Pd$_{2}$C (#140), in the unit cell of Pd$_{2}$B by mBEEF -> electronic DOS in a window of about ±0.2 eV centered on the Fermi energy 0.440 states/eV per atom
PdNiGe$_{2}$ (#11), -3.6% uniaxial deformation along [001] by BLYP -> calculated energy band gap 0.00 eV
NaLiMgZrSe4 (P2/m), -0.5% uniaxial strain along [100] by DFT-PBEsol -> atomic volume 21.3 Å³/atom
CaRhFeP$_{2}$ (#119) by TM -> atomic volume 14.6 Å³/atom
CoCu2 (I4/mmm) by MACE-MPA-0 (machine-learned potential) -> atomic volume 11.6 Å³/atom
VO$_{2}$ (#205), in the unit cell of SnO$_{2}$ by DFT (LDA) -> electronic DOS in a window of about ±0.4 eV centered on the Fermi energy 0.741 states/eV per atom, spin polarisation in the vicinity of the Fermi level 99.51 %, maximum local spin moment 1.233 μ_B
ordered CsLaTe$_{0.5}$Se$_{1.5}$ (#156) by DFT-r2SCAN -> atomic volume 38.1 Å³/atom
WMo$_{2}$S$_{2}$Te$_{4}$ (#156) by rev-vdW-DF2 -> atomic volume 23.3 Å³/atom
Ca$_{2}$Pd$_{2}$InSn$_{3}$ (#8) by PET-OMat-S (machine-learned potential) (remark: without LO-TO splitting) -> highest Γ-point phonon frequency 168 cm^-1
Co$_{3}$Ni$_{7}$ (#38), -1% uniaxial deformation along [100] by rMS-RPBEl -> electronic DOS in a window of about ±0.2 eV centered on the Fermi energy 0.895 states/eV per atom, spin polarisation in the vicinity of the Fermi level -67.17 %, maximum local spin moment 1.859 μ_B
Ni$_{4}$BSi (#123) by M11-L -> electronic DOS in a window of about ±0.2 eV centered on the Fermi energy 0.334 states/eV per atom
Cu6SnMoS8 (F-43m), +5.4% shear strain between [110] and [001] by GLLB-SC -> calculated smallest direct gap 1.582 eV
LiYbCd (P-6m2), -4.5% uniaxial strain along [11-20] by DFT-HSE06 (remark: 4f levels left out) -> calculated energy band gap 0.00 eV
Ag₂BeGeS₄ (I4̄) by SOGGA -> hole effective mass (harmonic mean over directions) 0.501 m_0, 50th-percentile optical transition energy 5.127 eV
copper mercury tin telluride Cu₂HgSnTe₄ (I4̄) by vdW-DF2 (remark: doubtful: it includes the strain energy of another functional's geometry) -> formation energy from the elements -0.01 eV atom⁻¹
Lu4ScIn5 (P4/mmm) by PET-OMat-S (machine-learned potential) (remark: doubtful: it relaxed to a cell whose proportions differ from the given one's by over 8%) -> atomic volume 24.7 Å³/atom
CaZnBiSb (#139) by DFT-PBEsol -> elastic modulus C$_{33}$ 45.09 GPa, elastic modulus C$_{44}$ 19.04 GPa, VRH Poisson's ratio 0.298, longitudinal wave velocity of the polycrystalline aggregate 3.143 km/s, shear sound speed (polycrystalline) 1.685 km/s, Debye temperature from elastic wave velocities 190.3 K
Ba$_{2}$GaSb$_{2}$ (#36) by PET-MAD-S 1.6 (machine-learned potential) -> incompressibility 31 GPa
BaRh$_{3}$Zn$_{2}$ (#191), ε$_{biax}$ = -1.2% in the (0001) plane by r2SCAN+SOC -> atomic volume 17.8 Å³/atom
coesite (SiO2) (C2/c), +2% biaxial strain in the (100) plane by MVS -> hole effective mass (harmonic mean over directions) 3.137 m_0, 50th-percentile optical transition energy 14.86 eV
ordered Rb$_{0.5}$K$_{0.5}$LiCdTe$_{2}$ (#21) by DFT-PBEsol -> ρ 4.733 g/cm³, ⟨d$_{NN}$⟩ 3.025 Å, length of lattice vector a 6.385 Å, lattice parameter b 15.04 Å, unit cell dimension c 6.383 Å, average distance from the K site to its 8 nearest neighbors 3.792 Å
Pb7Bi2 (P-31m) by DFT-r2SCAN -> atomic volume 31.4 Å³/atom
NiRu$_{2}$Cu$_{5}$ (#47) by DFT (LDA) (remark: doubtful: it includes the strain energy of another functional's geometry) -> formation energy from the elements 0.25 eV atom⁻¹
PbSnO3 (I4/mcm), +1.5% biaxial strain in the (001) plane, other dimensions held by DFT-HSE06 -> calculated smallest direct gap 3.270 eV, strain energy 6.198 meV/atom, average in-plane stress (tensile positive) 5.122 GPa; vs experiment: unstrained PbSnO3 (Fd-3m): band gap = 2.8 eV (powder, UV-vis diffuse reflectance)